C3H5F6FeN4O3P (P-1): calculated and measured properties

Volume: expt.: 12.55 Å³/atom (173 K, diffraction) | calculated: r2SCAN+rVV10 11.5 Å³/atom